HfVSe2Te2, two-dimensional crystal, with the lattice vectors of HfTaSe2Te2
functional: DFT-PBEsol
remark: doubtful
vacuum work function: 4.90 eV

BiS2 (C2/m), +0.8% uniaxial strain parallel to [100]
functional: DFT-PBEsol
mh* (harmonic average over directions): 0.302 m_0
strain energy: 0.385 meV atom⁻¹
axial stress under uniaxial loading (tensile positive): 0.692 GPa

HgTe5 (Pmna)
functional: PET-OMAD-S (machine-learned potential)
remark: without LO-TO splitting
highest phonon wavenumber at q = 0 (without LO–TO splitting): 142 cm^-1

PbSiP2 (P3m1)
functional: optB88-vdW
volume per atom: 27.0 Å3/atom

Cu2InSb (Pmma)
functional: MACE-MPA-0 (machine-learned potential)
shear modulus (VRH average): 23.21 GPa
Young's modulus (Voigt–Reuss–Hill average): 62.61 GPa

Pb2ZrSnO6 (Pmm2)
functional: PBE0@PBE
calculated band gap: 4.08 eV

Ba2PbNb3O9 (P4/mmm)
functional: DFT-PBEsol
ρ_calc: 7.471 g/cc
average nearest-neighbor distance: 2.196 Å
cell parameter a: 4.056 Å
cell parameter along the c axis: 12.22 Å
average nearest-neighbor distance at the 6-coordinate Nb site: 2.031 Å

Ba4Ti2PtO10 (Cmce)
functional: DFT-r2SCAN
volume per atom: 15.0 Å3/atom
experimental value: volume = 14.81 Å³/atom (diffraction)

Ru2CoNiAl4 (R-3m), +1.2% uniaxial strain along [0001]
functional: DFT-PBE
mean density of states in a window of roughly ±0.2 eV centred on EF: 0.219 states/eV per atom
strain energy: 1.622 meV atom⁻¹
axial stress under uniaxial loading (tensile positive): 3.423 GPa

LaPd2P2 (I4/mmm)
functional: DFT-PBE
mean density of states in a window of roughly ±0.2 eV centred on EF: 0.287 states/eV per atom

PbFCl-type SrFBr, -2% uniaxial strain parallel to [110]
functional: DFT-PBEsol
remark: doubtful
mh* (harmonic average over directions): 1.157 m_0

TiBr3, sheet, +0.75% biaxial strain in its plane
functional: DFT-PBEsol
average nearest-neighbor distance: 2.557 Å
distance between the outermost atomic planes: 2.985 Å
shortest Br nearest-neighbour distance: 2.557 Å
longest Br bond length in the first coordination shell: 2.557 Å